| crystal | symmetry | case | measured | theory | remark | result |
|---|---|---|---|---|---|---|
| LiO | Pnma | (001) surface, 9.2 Å film | - | HSE06 | - | mean nearest-neighbour distance 1.702 Å; distance between the top and bottom atomic planes of the slab 7.496 Å; minimum interatomic distance 1.464 Å |
| Al2AuPtCa | P4/nmm | (100) surface, 6.4 Å film | - | PBEsol | doubtful | average DOS within approximately ±0.2 eV of the Fermi level 0.382 states/eV per atom |
| Sn4Pd | P4/nbm | - | Sn4Pd (Ccce): formation enthalpy -135 kJ/mol, or -0.2798 eV/atom | LDA | doubtful: it includes the strain energy of another functional's geometry | formation energy per atom -0.28 eV/atom |
| BiMg2O4 | I41/amd | neutral Bi-on-Mg antisite defect, 28-atom cell | - | HSE06 | - | average DOS within approximately ±0.4 eV of the Fermi level 0.182 states/eV per atom |
| MgLiCsS2 | C2/m | P-on-S substitution (5-fold site), 1 in 12 | - | PET-OMat-S (machine-learned potential) | - | ΔE_sub 3.10 eV |
| ScTiGe4 | Amm2 | - | - | BEEF-vdW | - | average DOS within approximately ±0.2 eV of the Fermi level 0.342 states/eV per atom |
| TiSnS3Se | - | neutral Se vacancy (next to 2 Sn and 1 Ti) in a sheet, 36-atom cell | - | PBEsol | doubtful: the moment doesn't fit the electron count, so bands are partly filled on this k-mesh | net spin magnetic moment per cell 1.003 μ_B; maximum local spin moment 0.224 μ_B |
| cubic BiK3 | - | Si-on-Bi substitution, 1 in 8 | - | r2SCAN | - | ΔE_sub 3.12 eV |
| Pd3Ga | P63/mmc | - | - | PBEsol | - | volume 14.4 Å³/atom |
| LiC2H3O5 | P1 | N-on-O substitution (site 4 of 5), 1 in 20 | - | HSE06 | - | theoretical largest gap near E_F 3.490 eV; theoretical gap between the highest occupied and lowest unoccupied levels 0.998 eV; net spin magnetic moment per cell 1 μ_B; maximum local spin moment 0.238 μ_B |
| Fe7Co | I4/mmm | - | - | HSE06 | - | theoretical band gap E_g 0.00 eV |
| AlGa3N2P2 | Amm2 | Pb-on-Al substitution, 1 in 4 | - | PBEsol | doubtful | net spin magnetic moment per cell 0.333 μ_B; maximum local spin moment 0.050 μ_B |